First-principles data

crystal  symmetry  functional  result  measured
2H-tungsten(IV) selenide  -  DFT (r2SCAN)  calculated band-gap energy 1.33 eV  band gap 1.2 eV (n-type)
monoclinic lanthanum calcium oxoborate (Ca4LaO(BO3)3)  Cm, #8  optB86b-vdW  ΔHf -3.16 eV/atom  -
AuBe5-type ZrNi5  F-43m, #216  r²SCAN+rVV10  lattice parameter a 6.625 angstrom  a = 6.71 Å (powder X-ray diffraction)
brunogeierite (iron(II) orthogermanate)  -  vdW-DF2  local spin moment on Fe 3.42 μ_B  ordered moment 3 μB (for Fe, give or take 0.1, in a non-coplanar order with six propagation vectors, by neutron diffraction, on a single crystal)